Calculated properties

crystal & symmetry & system & functional & computed energy gap [eV] & observed \\
\hline
Y$_2$Al$_5$BN$_8$ & P3m1 & - & DFT-HSE06 & 2.59 & - \\
PdNiSi$_2$ & Pmn2$_1$ & -3.6% biaxial strain parallel to (010) & DFT-PBE & 0.00 & - \\
ordered Hg$_{0.5}$Zn$_{0.5}$S$_{0.5}$Se$_{0.5}$ & P3m1 & +1.6% biaxial strain parallel to (0001) & PBEsol+D3(BJ) & 0.00 & - \\
ordered Mg$_{0.5}$Cd$_{0.5}$SnS$_2$ & Cmmm & 2 GPa & LAK & 0.00 & - \\
ordered Sn$_{0.125}$Si$_{0.875}$ & P$\bar{4}$3m & - & GW (G0W0 from PBE) & 0.69 & - \\
ordered Sn$_{0.5}$Si$_{0.5}$O$_2$ & Cmmm & - & DFT-HSE06 & 4.30 & - \\
CrSBr & - & sheet, +2.4% uniaxial strain in its plane, at right angles to a shortest lattice vector, other dimensions held & MS2 & 1.45 & - \\
ReSbBr & P-6m2 & - & HSEsol & 0.00 & - \\
GaAl3N4 & Pm & - & HSE06@PBE & 4.90 & GaAl3N4 (alloy, P63mc): band gap 5.2 eV (film, doped, 295 K, photoluminescence) \\
ordered Sn$_{0.75}$Si$_{0.25}$O$_2$ & Cmmm & - & PBE0@PBE & 3.58 & - \\
ordered Cs$_{0.5}$K$_{0.5}$F & P4/mmm & using the CsRbF$_2$ cell parameters & GW (G0W0 from PBE) & 7.94 & - \\
L21 NbFe$_2$Al & - & - & AM05 & 0.22 & - \\
BaSc2HfO6 & P4/mmm & on the lattice of BaAl2HfO6 & DFT-PBEsol & 1.39 & - \\
Sn3Sb4 & P63/m & at 1.5 GPa & DFT (LDA) & 0.00 & - \\
PbSnO2 & Cmc21 & - & DFT (LDA) & 1.37 & - \\
KNaFeF$_4$ & I4mm & -1% [001] uniaxial strain & DFT-PBEsol & 0.34 & - \\
B2 RbI & - & -1% biaxial strain parallel to (001) & HSE06@PBE & 4.51 & unstrained RbI (Fm-3m): optical gap 5.7 eV (lowest absorption peak) \\
RuNiAl3 & I4mm & -1% biaxial strain in the (110) plane & DFT-PBE & 0.00 & - \\
Ta3TiC4 & C2/m & - & DFT-PBEsol & 0.00 & - \\
ordered Ga$_{0.5}$Al$_{0.5}$N & Pmn2$_1$ & +1.6% biaxial (001) strain at constant perpendicular cell length & DFT (LDA) & 2.64 & - \\
HfTaTi$_2$Si$_4$ & Pmmm & - & PW91 & 0.00 & - \\
ordered Sn$_{0.375}$Ge$_{0.625}$ & Cm & - & BLYP & 0.00 & - \\
Cd3S2Se & Cm & - & PBEsol+D3(BJ) & 0.72 & - \\
CdIn$_4$As$_4$Se & R3m & - & PBE+D3(BJ) & 0.00 & - \\